DFT results

Calculations on Rb4V2O7 (P-3m1) with G0W0 with spin-orbit coupling yield a calculated band gap of 6.18 eV.
With r2SCAN+rVV10, we obtain for AcCrO3 (Pm-3m) a calculated band gap of 2.46 eV.
With r2SCAN+rVV10, we obtain for HgAsO3 (P-31m) a calculated band gap of 1.83 eV.
Experimentally, AlPO4 (phase not stated) has an optical gap of 8.1 eV. Calculations on AlPO4 (Cc) with r2SCAN+rVV10 yield a calculated band gap of 6.33 eV.
Calculations on SrGeTeO6 (P312) with HSE yield a calculated band gap of 5.13 eV.
Calculations on PtSnSe (Pca21) with HSE yield a calculated band gap of 0.69 eV.
With HSE, we obtain for KLi2In2As3 (P-4m2) a calculated band gap of 0.91 eV.
Experimentally, NbSbO4 (Pna21) has a band gap of 3.1 eV (powder, diffuse reflectance). Calculations on stibiocolumbite (NbSbO4) with r²SCAN yield a calculated band gap of 2.99 eV.
With DD-r2SCANH with spin-orbit coupling, we obtain for BaSrNH (R-3m) a calculated band gap of 2.61 eV.
With r2SCAN+rVV10, we obtain for NaYSe2 (R-3m) a calculated band gap of 2.22 eV.
With r2SCAN+rVV10, we obtain for BePO2N (Cc) a calculated band gap of 6.83 eV.
Calculations on V2PN (P63/mmc) with r²SCAN yield a calculated band gap of 0.00 eV.
Calculations on Th3Si4 (Immm) with r²SCAN yield a calculated band gap of 0.00 eV.
Calculations on LiNdTi2O6 (Pmc21) with r²SCAN (remark: 4f levels left out) yield a calculated band gap of 3.53 eV.
With HSE, we obtain for Ba2CuSbF2 (R3m) a calculated band gap of 0.75 eV.
With DD-r2SCANH with spin-orbit coupling, we obtain for Cs2ZnF4 (I4/mmm) a calculated band gap of 9.95 eV.
Calculations on antiperovskite Sc3SnC with r²SCAN yield a calculated band gap of 0.00 eV.
With DD-r2SCANH with spin-orbit coupling, we obtain for BiCl3 (Immm) a calculated band gap of 2.86 eV.
Calculations on La2NIBr2 (Ima2) with HSE yield a calculated band gap of 3.98 eV.
Calculations on Ca4GeS5 (Imm2) with HSE yield a calculated band gap of 1.67 eV.
With HSE, we obtain for MoSi2As2 (R3m) (without spin polarization) a calculated band gap of 0.75 eV.
Calculations on antiperovskite Rb3OBr with DD-r2SCANH with spin-orbit coupling yield a calculated band gap of 3.30 eV.
Calculations on Sr2NBr (R-3m) with HSE yield a calculated band gap of 2.89 eV.
With HSE, we obtain for Cd2SiO4 (Fddd) a calculated band gap of 3.21 eV.
Calculations on aktashite (Cu6Hg3As4S12) with HSE yield a calculated band gap of 1.29 eV.
Calculations on YAu2ScO4 (P2/m) with HSE yield a calculated band gap of 3.01 eV.
With r²SCAN, we obtain for Lu2PtZn (Fm-3m) a calculated band gap of 0.00 eV.
Calculations on Na2MgSiS4 (Pc) with DD-r2SCANH yield a calculated band gap of 5.68 eV.
With HSE, we obtain for SrAuTeF (P4/nmm) a calculated band gap of 1.52 eV.
With an optimally tuned hybrid with spin-orbit coupling, we obtain for Ruddlesden–Popper Li2SrNb2O7 (I4/mmm) a calculated band gap of 3.44 eV.
As measured, ZrNCl (R-3m) has a band gap of 3.0 eV. Calculations on alpha-ZrNCl (Pmmn) with DD-r2SCANH with spin-orbit coupling yield a calculated band gap of 3.56 eV.
Calculations on AgNO2 (Imm2) with r²SCAN yield a calculated band gap of 1.57 eV.